DFT results

r2SCAN+rVV10 run on titanium(IV) selenide (TiSe2), two-dimensional crystal finished: vacuum work function = 5.44 eV
PBE run on hexagonal dinickel germanide (Ni2Ge) (#194), at 10 GPa finished: unit-cell parameter a = 3.969 Å, c-axis length = 4.991 Å, crystallographic density Dx = 9.267 g/cm^3, nearest-neighbor distance averaged over all atoms = 2.360 Å, shortest bond length from Ge to its first coordination sphere = 2.292 Å, longest Ge bond length in the first coordination shell = 2.609 Å; vs experiment: Ni2Ge (NiAs type, P63/mmc) at ambient pressure: a = 3.96 Å
PBEsol run on rhombohedral SnCdMgGeO6 (#146), +3% biaxial strain in the (0001) plane, other dimensions held finished: electron band mass = 0.20 m₀
PBEsol run on zinc metagermanate ilmenite, at 4.5 GPa finished: change in cell volume = -2.288 %
PBEsol run on trigonal CdSiCS (#156), -1.5% uniaxial strain along [0001] (remark: without LO-TO splitting) finished: highest phonon wavenumber at q = 0 (without LO–TO splitting) = 644 cm⁻¹
r2SCAN run on BiFe3O6 (Cmcm) finished: magnetic moment per atom = 0.50 μ_B/atom
LDA run on SrAg2Al2 (I4/mmm) finished: N(E) within ~0.2 eV of EF = 0.524 states/eV per atom
MACE-MPA-0 (machine-learned potential) run on Pb5S3Se2 (R-3m) finished: formation energy per atom = -0.55 eV/atom
PET-OMat-S (machine-learned potential) run on LiFePO4 (Pnma), +0.8% biaxial strain in the (100) plane (remark: not the ground state) finished: average volume per atom = 10.9 Å3/atom; vs experiment: unstrained LiFePO4 (Pnma): volume 10.40 Å³/atom (293 K, diffraction)
PBEsol+SOC run on NaCs3H4 (Pmmm) finished: electron band mass = 0.47 m₀
PBEsol run on orthorhombic CuNa2P (#63), +2.4% uniaxial strain along [100], other dimensions held finished: nearest-neighbor distance averaged over all atoms = 2.610 Å, shortest bond length from Na to its first coordination sphere = 3.002 Å, longest Na bond length in the first coordination shell = 3.324 Å
PBEsol run on cubic CdMg3O4 (#221), +1% biaxial strain in the (110) plane finished: frequency of the lowest Γ-point optical mode (negative values denote imaginary frequencies) = 136.1 cm⁻¹, one-third of the trace of the high-frequency dielectric tensor = 3.987, orientationally averaged refractive index in the long-wavelength limit = 1.997